Q: What does DFT (LDA) give for Ti<sub>2</sub>CuAl in P4/mmm, no. 123 (remark: doubtful: it includes the strain energy of another functional's geometry)?
A: The formation enthalpy is -0.2 eV atom⁻¹.

Q: What does PW91 give for a sheet of Ge2SSe in P21/m (1 layer) (remark: doubtful: it includes the strain energy of another functional's geometry)?
A: The formation enthalpy is -0.2 eV atom⁻¹.

Task: estimate the MACE-MPA-0 (machine-learned potential) result for YSc<sub>3</sub>In<sub>2</sub>N<sub>6</sub> in C2/m, no. 12.
Answer: formation enthalpy -1.1 eV atom⁻¹

Task: estimate the AM05 result for BiTaN<sub>2</sub>S in P-6m2, no. 187 (remark: doubtful: it includes the strain energy of another functional's geometry).
Answer: formation enthalpy -0.3 eV atom⁻¹

Q: What does PET-OMat-S (machine-learned potential) give for GeHfSn<sub>2</sub>Si<sub>2</sub>N<sub>8</sub> in Pm, no. 6?
A: The formation enthalpy is -0.5 eV atom⁻¹.

Q: What does MS2 give for HfTi<sub>2</sub>N<sub>3</sub> in P-3m1, no. 164 (remark: doubtful: it includes the strain energy of another functional's geometry)?
A: The formation enthalpy is -1.8 eV atom⁻¹.

Task: estimate the DFT-r2SCAN result for beta-trisilicon tetranitride in P6<sub>3</sub>/m, no. 176 (remark: doubtful: it includes the strain energy of another functional's geometry).
Answer: formation enthalpy -1.3 eV atom⁻¹
As measured, it has a formation enthalpy of -828 kJ/mol (powder, 298.15 K, fluorine combustion calorimetry).

Task: estimate the MACE-MPA-0 (machine-learned potential) result for PtPdRu<sub>2</sub>Ni<sub>2</sub>Si<sub>3</sub> in Amm2, no. 38.
Answer: formation enthalpy -0.5 eV atom⁻¹

Task: estimate the DFT-PBE result for La4HfTi3O14 in R-3m.
Answer: formation enthalpy -3.4 eV atom⁻¹

Task: estimate the SevenNet-l3i5 (machine-learned potential) result for delta′-niobium(III) nitride in P6<sub>3</sub>/mmc, no. 194.
Answer: formation enthalpy -1.1 eV atom⁻¹
In experiments on NbN (phase not stated), the formation enthalpy is -236.4 kJ/mol (298.15 K).

Task: estimate the SevenNet-l3i5 (machine-learned potential) result for InAl2GaO6 in R3.
Answer: formation enthalpy -2.3 eV atom⁻¹

Q: What does DFT-PBE give for a free-standing 2D crystal of Sc<sub>3</sub>BiSb<sub>4</sub>Se<sub>4</sub>Te<sub>8</sub>?
A: The formation enthalpy is -0.6 eV atom⁻¹.

Q: What does DFT-PBE give for PdAu<sub>2</sub>Ag in P2/m, no. 10 (remark: doubtful: it includes the strain energy of another functional's geometry)?
A: The formation enthalpy is 0.0 eV atom⁻¹.

Task: estimate the SevenNet-0 (machine-learned potential) result for MgZnGe2O6 in Cm.
Answer: formation enthalpy -1.9 eV atom⁻¹

Task: estimate the DFT-PBE result for NbW<sub>3</sub>S<sub>4</sub>Se<sub>4</sub> in Cm, no. 8 (remark: doubtful: it includes the strain energy of another functional's geometry).
Answer: formation enthalpy -0.7 eV atom⁻¹

Task: estimate the SevenNet-l3i5 (machine-learned potential) result for B1 potassium fluoride.
Answer: formation enthalpy -2.8 eV atom⁻¹
As measured, it has a formation enthalpy of -567.3 kJ/mol (298 K).

Q: What does DFT-r2SCAN give for In<sub>4</sub>Ga<sub>2</sub>AsP<sub>5</sub> in Cm, no. 8?
A: The formation enthalpy is -0.4 eV atom⁻¹.

Task: estimate the PET-OMat-S (machine-learned potential) result for NbMo2S3Se3 in Cm (remark: doubtful: it includes the strain energy of another functional's geometry).
Answer: formation enthalpy -0.8 eV atom⁻¹

Q: What does SevenNet-l3i5 (machine-learned potential) give for monoclinic hafnium dioxide in P2<sub>1</sub>/c, no. 14?
A: The formation enthalpy is -3.6 eV atom⁻¹.
Experiment gives HfO2 (P21/c) a formation enthalpy of -1144.7 kJ/mol (monoclinic, 298 K).

Q: What does DFT-PBEsol give for a free-standing 2D crystal of ordered HfSTe<sub>0.75</sub>Se<sub>0.25</sub>?
A: The formation enthalpy is -1.2 eV atom⁻¹.

Q: What does r2SCAN+rVV10 give for aluminium sulphide in R-3c, no. 167?
A: The formation enthalpy is -1.3 eV atom⁻¹.
When Al2S3 (P61) is measured, the formation enthalpy is -724 kJ/mol (single crystal, 298 K).

Task: estimate the r2SCAN+D3(BJ) result for Hf<sub>3</sub>Se<sub>5</sub>S in P31m, no. 157.
Answer: formation enthalpy -1.6 eV atom⁻¹

Q: What does PET-OMat-S+D3(BJ) (machine-learned potential) give for a free-standing 2D crystal of Ga<sub>3</sub>Se<sub>2</sub>S in Cm, no. 8 (1L)?
A: The formation enthalpy is -0.6 eV atom⁻¹.

Task: estimate the DFT-r2SCAN result for In<sub>3</sub>Ga<sub>3</sub>PAs<sub>5</sub> in Pmm2, no. 25.
Answer: formation enthalpy -0.4 eV atom⁻¹

Task: estimate the DFT (LDA) result for MoGeSi in I4mm, no. 107 (remark: doubtful: it includes the strain energy of another functional's geometry).
Answer: formation enthalpy -0.4 eV atom⁻¹

Task: estimate the optB88-vdW result for B2 TiZn.
Answer: formation enthalpy -0.2 eV atom⁻¹

Task: estimate the DFT-PBEsol result for TiSiGe in P2/c, no. 13.
Answer: formation enthalpy -0.6 eV atom⁻¹

Q: What does SevenNet-0 (machine-learned potential) give for copper thiochromite in Fd-3m, no. 227?
A: The formation enthalpy is -0.7 eV atom⁻¹.

Task: estimate the DFT (LDA) result for a free-standing 2D crystal of Mn<sub>2</sub>VSbTe<sub>5</sub> in P3m1, no. 156 (1L) (remark: doubtful: it includes the strain energy of another functional's geometry).
Answer: formation enthalpy 0.1 eV atom⁻¹

Q: What does PET-OMat-S (machine-learned potential) give for WCoSi in Pnma, no. 62?
A: The formation enthalpy is -0.4 eV atom⁻¹.

Q: What does MACE-MPA-0 (machine-learned potential) give for MgZnSnO<sub>4</sub> in Pmc2<sub>1</sub>, no. 26?
A: The formation enthalpy is -2.0 eV atom⁻¹.

Q: What does MACE-MPA-0+D3(BJ) (machine-learned potential) give for ordered Cd<sub>0.5</sub>Hg<sub>0.5</sub>Se<sub>0.5</sub>Te<sub>0.5</sub> in R3m, no. 160?
A: The formation enthalpy is -0.3 eV atom⁻¹.